* Nb2AlC (R3m): WC (remark: doubtful: it includes the strain energy of another functional's geometry) ΔHf -0.59 eV per atom
* tetragonal InHg2CuSe4 (I-42m): r2SCAN ΔHf -0.41 eV per atom
* cubic AlNiFeTi (F-43m): LDA ΔHf -0.61 eV per atom
* monoclinic Hg2SnTeSSe (P21): r2SCAN ΔHf -0.23 eV per atom
* orthorhombic Zr3YN4 (Cmmm): HSE06 (remark: doubtful: it includes the strain energy of another functional's geometry) ΔHf -1.84 eV per atom
* tetragonal Y4NS3 (I4/mmm): PBEsol ΔHf -1.99 eV per atom
* tetragonal Sn2Cr (I4/mmm): PBEsol ΔHf 0.32 eV per atom
* tetragonal Ru2CaSb2 (I4/mmm): PBEsol ΔHf -0.36 eV per atom
* AgH4WNS4 (I-4): rVV10 ΔHf -0.45 eV per atom
* tetragonal iridium monosilicide (IrSi) (P4/nmm): HSE06 ΔHf -0.58 eV per atom [measured: IrSi (Pnma): formation enthalpy = -127.6 kJ/mol (powder, high-temperature mixing calorimetry)]
* trigonal Al2VTi5C4 (P-3m1): PBEsol ΔHf -0.80 eV per atom
* Ni2CuIn (P4/mmm): SevenNet-l3i5 (machine-learned potential) ΔHf -0.08 eV per atom
* trigonal Sc2La4O9 (P3m1): HSE06 (remark: doubtful: it includes the strain energy of another functional's geometry) ΔHf -3.44 eV per atom
* cubic Pt7Zr (Fm-3m): MACE-MPA-0 (machine-learned potential) ΔHf -0.49 eV per atom
* rhombohedral ordered Hg0.25Zn0.75S0.75Se0.25 (R3m): HSE06 ΔHf -0.75 eV per atom
* rhombohedral SnAlW3Nb3 (R3): OFR2 ΔHf -0.07 eV per atom
* tetragonal Cu2PtPd5 (I4/mmm): PET-OMat-S (machine-learned potential) ΔHf -0.09 eV per atom
* tetragonal InPt2W (P4/mmm): HSE06 ΔHf -0.31 eV per atom
* ScAl2N3 (Cmc21): PET-OMAD-S+D3(BJ) (machine-learned potential) ΔHf -1.62 eV per atom
* Pd3Cd2 (I4/mmm): PET-OMat-S (machine-learned potential) ΔHf -0.34 eV per atom
* trigonal ordered Ba0.5Ca0.5ZnGe (P-3m1): PET-OMat-S (machine-learned potential) ΔHf -0.51 eV per atom
* CaNiAuSi2 (I-4m2): MS-B86bl ΔHf -0.49 eV per atom
* tetragonal Al2PtRh (P4/mmm): r2SCAN ΔHf -1.09 eV per atom
* hexagonal NaKRbAs (P63mc): PBEsol ΔHf -0.34 eV per atom
* Sc4HfAg (P4/mmm): HSE06 (remark: doubtful: it includes the strain energy of another functional's geometry) ΔHf -0.04 eV per atom
* tetragonal ordered Cd0.25Hg0.25Zn0.5Te (P-42m): r2SCAN ΔHf -0.46 eV per atom
* MgTaIrZn (F-43m): MS2 ΔHf -0.28 eV per atom
* tetragonal Al4Ga3ZnLa2 (P-4m2): AM05 ΔHf -0.46 eV per atom
* tetragonal GaRb4I5 (I4): PBEsol ΔHf -1.39 eV per atom
* CsK2In2I5 (C2/m): PET-MAD-S 1.6 (machine-learned potential) ΔHf -1.35 eV per atom
* AgAlTe2 (P-4m2): MS2 (remark: doubtful: it includes the strain energy of another functional's geometry) ΔHf -0.33 eV per atom
* orthorhombic TaTi2Ge6 (C222): PET-MAD-S 1.6 (machine-learned potential) ΔHf -0.33 eV per atom